formula & space group & system & functional & result & experiment \\
\hline
CrBiO$_{3}$ & R3c, rhombohedral & gap: G0W0, wavelength: 193, thickness: 500 & r2SCAN+U with independent particles and G0W0's gap, at long wavelengths & long-wave refractive index by independent particles 2.58; long-wave birefringence by independent particles 0.054 & - \\
In$_{2}$Ni$_{3}$Se$_{2}$ shandite & - & - & r2SCAN meta-GGA & shear modulus 34 GPa; Young's modulus 90 GPa & - \\
HgAg$_{2}$SiTeS$_{3}$ & Cm, monoclinic & - & r2SCAN+rVV10 & bulk modulus 50 GPa & - \\
PbAg$_{3}$Ge$_{4}$P$_{6}$ & Fmm2, orthorhombic & - & r2SCAN meta-GGA & shear modulus 36 GPa; Young's modulus 92 GPa & - \\
CrHf$_{2}$C$_{3}$ & P6$_{3}$/mmc, hexagonal & - & r2SCAN meta-GGA & calculated band gap 0.0 eV & - \\
3R-CaSi2 & R-3m & - & r2SCAN meta-GGA & formation energy -0.4 eV/atom & CaSi2 (6-layer polytype, R-3m): formation enthalpy = -113.4 kJ/mol, or -0.3918 eV/atom (powder, 298 K, Knudsen effusion mass spectrometry and microbalance) \\
SrSbO$_{3}$ & P2$_{1}$/c, monoclinic & - & r2SCAN meta-GGA & formation energy -2.2 eV/atom & - \\
BiTl & P2$_{1}$/m, monoclinic & (001) facet & r2SCAN meta-GGA & surface energy 0.2 J/m2 & - \\
TiCsBO$_{4}$ & F$\bar{4}$3m, cubic & (110) facet & r2SCAN meta-GGA & surface energy 0.4 J/m2 & - \\
monoclinic double perovskite TaDySr$_{2}$O$_{6}$ & - & temperature: 300 & Boltzmann equation in r2SCAN & mean lattice thermal conductivity at 300 K by the Boltzmann equation in r2SCAN 3.11 W/(m K); lattice thermal conductivity in its worst direction at 300 K by the Boltzmann equation in r2SCAN 2.94 W/(m K); ratio of the best direction's lattice thermal conductivity to the worst's at 300 K by the Boltzmann equation in r2SCAN 1.09; mean width of the phonons, as a share of their frequency, in r2SCAN at 300 K 3.2 %; share of the lattice thermal conductivity that is tunnelling between modes in r2SCAN at 300 K 16 % & - \\
RuY$_{4}$S$_{3}$ & Pm$\bar{3}$m, cubic & - & r2SCAN meta-GGA & formation energy -1.7 eV/atom & - \\
Ni$_{4}$B$_{9}$N$_{9}$Br$_{8}$ & P3m1, trigonal & - & r2SCAN+rVV10 & density 3.94 g/cm³; energy above competing phases 14 meV/atom; cohesive energy 5.49 eV/atom & - \\
Sn$_{4}$GeSe$_{5}$ & Pnma, orthorhombic & - & Meep, on r2SCAN+rVV10 with the gap of HSE06 & wire-grid extinction ratio at 365 nm 48.0 dB; wire-grid transmittance at 365 nm 60 % & - \\
Sb$_{2}$Se$_{5}$ & Cc, monoclinic & - & r2SCAN+rVV10 & magnetic moment 0.0 μB/atom & - \\
BC$_{20}$BrF$_{14}$ & P$\bar{1}$, triclinic & - & r2SCAN+D4 & density 2.16 g/cm³; energy above competing phases 419 meV/atom & - \\
TiBeGeO$_{5}$ & Pnma, orthorhombic & - & r2SCAN meta-GGA & shear modulus 63 GPa; Young's modulus 167 GPa & - \\
Ge2SeS & P21/m & start: r²SCAN & G0W0's levels and their symmetry (from r2SCAN, with HSE06's spin-orbit coupling) & margin of the class by G0W0 0.26 eV; inversion energy by G0W0 (negative if inverted) 0.26 eV & - \\
Dy$_{2}$O$_{3}$ & R$\bar{3}$c, rhombohedral & - & r2SCAN meta-GGA & shear modulus 67 GPa; Young's modulus 176 GPa & Dy2O3 (Ia-3): shear modulus = 65 GPa (ceramic, 298 K, extrapolated to zero porosity), Young's modulus = 186 GPa (powder, sonic resonance) \\
YTmO$_{2}$BrCl & P3m1, trigonal & - & r2SCAN+D4 & volume 20 Å³/atom & - \\
Al$_{3}$Zn$_{3}$Ag$_{5}$ & R3m, rhombohedral & - & r2SCAN meta-GGA & root-mean-square Fermi velocity 10.22 10⁵ m/s; plasma frequency along a 5.95 eV; plasma frequency along b 5.95 eV; plasma frequency along c 6.46 eV & - \\
SnAl$_{3}$LiSb$_{2}$ & Imm2, orthorhombic & - & HSEsol & calculated band gap 1.1 eV & - \\
SnMgSrO$_{4}$ & Pmc2$_{1}$, orthorhombic & - & r2SCAN meta-GGA & Fröhlich coupling α of the electrons 1.54; binding of the electrons' large polaron 109.4 meV; mass of the electrons' large polaron 0.469 mₑ; mean energy of the longitudinal polar phonons 70 meV; electronic permittivity behind the polarons 3.70; static permittivity behind the polarons 11.5 & - \\
TaScCN & P4/mmm, tetragonal & - & r2SCAN meta-GGA & shear modulus 210 GPa; Young's modulus 504 GPa & - \\
AlSc$_{4}$P$_{5}$ & I4/m, tetragonal & - & Meep, on r2SCAN & wire-grid extinction ratio at 365 nm 30.4 dB; wire-grid transmittance at 365 nm 65 % & - \\